First-principles data

HSE06+D3 predicts that a nanosheet of Sn4GeS5Se5 (space group Cm) (layer count 2) has a calculated minimum direct band gap of 1.302 eV. HISS gives the (100) surface of CdHg4S2Se3 (space group Imm2) (8.5 Å film) a calculated minimum direct band gap of 1.737 eV. hybrid DFT (HSE06) gives LaBiO3 (100) (space group Pnma) (thickness t = 6.5 Å) a calculated minimum direct band gap of 3.634 eV. HSE06+D3(BJ) predicts that a nanosheet of scandium oxybromide (space group Pmmn) (1-layer slab) has a calculated minimum direct band gap of 4.981 eV and a harmonic average of the effective mass of holes over crystal directions of 1.044 mₑ. DFT (PBEsol) predicts that SrHgSn (11-20) (space group P63mc) (thickness t = 4.9 Å) (remark: doubtful: the gap is so narrow that the bands may be crossed or inverted) has a calculated minimum direct band gap of 0.130 eV. GW (G0W0 from r2SCAN) predicts that Pb5SSe2Te2 (001) (space group Immm) (thickness t = 11.0 Å) has a calculated minimum direct band gap of 0.689 eV. DFT-LDA gives InGa2PSb2 (010) (space group Cm) (thickness t = 4.2 Å) a calculated minimum direct band gap of 1.416 eV. rVV10 gives a nanosheet of Sn2S3Te (space group C2/m) (layer count 2) a calculated minimum direct band gap of 0.501 eV. HISS predicts that MgYAlGe2 (11-20) (space group P3m1) (thickness t = 8.5 Å) has a calculated minimum direct band gap of 0.879 eV. hybrid DFT (HSE06) predicts that rock-salt strontium sulphide has a calculated minimum direct band gap of 3.984 eV. Experimentally, SrS (Fm-3m) has a smallest direct gap of 4.83 eV (NaCl structure, 2 K, at X). r2SCAN+rVV10 predicts that ScInS3 (space group Cmc21) has a calculated minimum direct band gap of 2.190 eV. HISS+SOC predicts that LiMgCl2Br (100) (space group P21/m) (thickness t = 12.5 Å) has a calculated minimum direct band gap of 6.430 eV. hybrid DFT (HSE06) predicts that Ra2Sn (space group Fm-3m) has a calculated minimum direct band gap of 0.523 eV. DFT-LDA predicts that copper aluminum telluride (space group Pm) has a calculated minimum direct band gap of 0.710 eV. As measured, CuAlTe2 (I-42d) has a band gap of 2.06 eV. hybrid DFT (HSE06) gives Na5Cl4Br (110) (space group C2/m) (thickness t = 3.8 Å) a calculated minimum direct band gap of 5.322 eV. HSE12+SOC gives the (010) surface of NaLiZnSe2 (space group C2/m) (6.1 Å film) a calculated minimum direct band gap of 2.329 eV. HISS gives strontium tellurate (100) (space group Pbcn) (thickness t = 8.4 Å) a calculated minimum direct band gap of 4.061 eV. DFT-LDA predicts that the (100) surface of BeZnSn2As4 (space group I-4) (11.4 Å film) has a calculated minimum direct band gap of 0.812 eV. hybrid DFT (HSE06) gives the (010) surface of CaP4 (space group P21/c) (7.7 Å film) a calculated minimum direct band gap of 1.393 eV. HISS+SOC predicts that the (100) surface plane of dreyerite (bismuth orthovanadate) (thickness t = 3.7 Å) has a calculated minimum direct band gap of 4.813 eV. sX-LDA predicts that a nanosheet of Mg2Al2S3Te2 (space group P-3m1) (1-layer slab) has a calculated minimum direct band gap of 3.427 eV. hybrid DFT (HSE06) predicts that the (100) surface of RuNbO4 (space group P-421m) (9.6 Å film) (remark: doubtful) has a calculated minimum direct band gap of 0.894 eV. hybrid DFT (HSE06) gives KRhSe2 (space group R-3m) a calculated minimum direct band gap of 1.960 eV. MS-PBEl gives AuPS2 (space group Pm) a calculated minimum direct band gap of 1.189 eV. HISS predicts that SiGe (001) (space group P4122) (d_slab = 9.7 Å, hydrogen termination) has a calculated minimum direct band gap of 2.166 eV. HISS+SOC predicts that a slab cut parallel to the (100) plane of Fr4OCl2 (approximately 14 Å thick, indexed in the ordered unit cell, with Rb on the outermost Fr sites) has a calculated minimum direct band gap of 1.810 eV. hybrid DFT (HSE06) predicts that the (110) surface of CsYHgSe3 (space group Cmcm) (8.1 Å film) has a calculated minimum direct band gap of 3.174 eV. Experimentally, bulk CsYHgSe3 (orthorhombic, Cmcm) has a band gap of 2.54 eV (single crystal, (001) face, measured on (001) crystal face). AM05 gives BaCuBiSe3 (010) (space group P21/m) (thickness t = 4.2 Å) a calculated minimum direct band gap of 1.680 eV. hybrid DFT (HSE06) predicts that Mg3Se2Te (010) (space group Cc) (thickness t = 6.5 Å) has a calculated minimum direct band gap of 3.354 eV. hybrid DFT (HSE06) gives a nanosheet of germanium monotelluride (space group P3m1) (1-layer slab) a calculated minimum direct band gap of 2.809 eV. DFT (PBEsol) gives the (11-20) surface of In4AlN3P2 (space group R3m) (5.5 Å film) a calculated minimum direct band gap of 0.479 eV. DFT (r2SCAN) gives cadmium telluride (010) (space group Pbca) (thickness t = 4.6 Å) a calculated minimum direct band gap of 2.631 eV. In the lab, bulk CdTe (F-43m) shows a band gap of 1.5 eV (bulk).